Task: estimate the RS-DDH result for ClGaS (space group P21/m).
Answer: computed Eg (direct) 5.102 eV

Q: What does HSE06 give for Ca2O4Ti (space group P4122) (+1% uniaxial strain along [001])?
A: The computed Eg (direct) is 4.928 eV, the energy relative to the unstrained structure is 0.085 meV/atom and the uniaxial normal stress (compression negative) is 0.510 GPa.

Q: What does B1WC give for Mg4S3Sn2Te3 (space group P3m1)?
A: The computed Eg (direct) is 1.322 eV.

Q: What does HSE06+D3(BJ) give for C10H18Br2N4S2Sn (space group P-1) (+2.4% uniaxial strain along [010], other dimensions held) (remark: doubtful: the cells may differ in a second way, such as a distortion that only some of them made, so their differences needn't come from the stated change)?
A: The computed Eg (direct) is 4.624 eV.

Task: estimate the HSE06+D3 result for CS14 (space group R-3m) (at 1 GPa).
Answer: computed Eg (direct) 3.605 eV

Q: What does mBJ give for Cd2SSe (space group P3m1) (+2.25% shear strain between [11-20] and [1-100])?
A: The computed Eg (direct) is 2.041 eV.

Q: What does LDA give for potassium peroxide (space group Cmce) (+1.5% uniaxial strain along [100], other dimensions held)?
A: The computed Eg (direct) is 2.600 eV.

Q: What does HSE06 give for GePb3S3Se (space group R3m) (on the lattice of Pb3SnS3Se)?
A: The computed Eg (direct) is 1.037 eV.

Q: What does DD-RSH-CAM give for α-sodium monouranate (+4.5% shear strain between [100] and [010])?
A: The computed Eg (direct) is 6.048 eV.

Q: What does HSE06+D3(BJ) give for CSe2 (space group Cmce) (at 4 GPa)?
A: The computed Eg (direct) is 1.994 eV.

Task: estimate the HSE06 result for mercury(II) molybdate (space group I41/a).
Answer: computed Eg (direct) 3.038 eV

Q: What does vdW-DF3-opt2 give for Pb4Cd2O4BrCl3 (space group P1)?
A: The computed Eg (direct) is 2.470 eV.

Task: estimate the r²SCAN0 result for CdCsSb (space group P63mc).
Answer: computed Eg (direct) 1.188 eV

Q: What does HSE06+D3(BJ) give for S3Se2TeZr3 (space group Cm)?
A: The computed Eg (direct) is 0.781 eV.

Task: estimate the evGW0@r²SCAN result for bismuth dioxide (space group C2/c) (+2% biaxial strain in the (001) plane).
Answer: computed Eg (direct) 2.343 eV
As measured, unstrained BiO2 (C2/c) has an optical gap of 2.0 eV (at an unstated temperature).

Task: estimate the MS-PBEl result for Ag2BaP2Sr (space group P-3m1).
Answer: computed Eg (direct) 0.448 eV

Q: What does PBEsol give for HfMg2N4Zr (space group P2/m) (+1% biaxial strain in the (001) plane)?
A: The computed Eg (direct) is 1.021 eV.

Q: What does HSE06 give for As2Ba3Sb (space group P-62m)?
A: The computed Eg (direct) is 1.039 eV.

Q: What does RS-DDH give for ISbSr2 (space group R-3m)?
A: The computed Eg (direct) is 2.375 eV.

Q: What does evGW0@r²SCAN give for LiS3Ta (space group Pnma) (+2% biaxial strain in the (010) plane)?
A: The computed Eg (direct) is 1.924 eV.

Task: estimate the evGW@r²SCAN result for NbO5V (space group P4/nmm).
Answer: computed Eg (direct) 4.048 eV

Q: What does evGW@r²SCAN give for PbI2 (space group Pnma)?
A: The computed Eg (direct) is 3.524 eV.
In experiments on PbI2 (P-3m1), the band gap is 2.6 eV (300 K).

Q: What does CAM-B3LYP give for zinc-blende gallium nitride (+0.8% uniaxial strain along [110])?
A: The computed Eg (direct) is 6.019 eV, the energy relative to the unstrained structure is 0.693 meV/atom and the uniaxial normal stress (compression negative) is 2.552 GPa.
As measured, unstrained GaN (zincblende, F-43m) has a band gap of 3.3 eV (low temperature).

Task: estimate the revM06 result for SrHOF (space group P63mc).
Answer: computed Eg (direct) 8.223 eV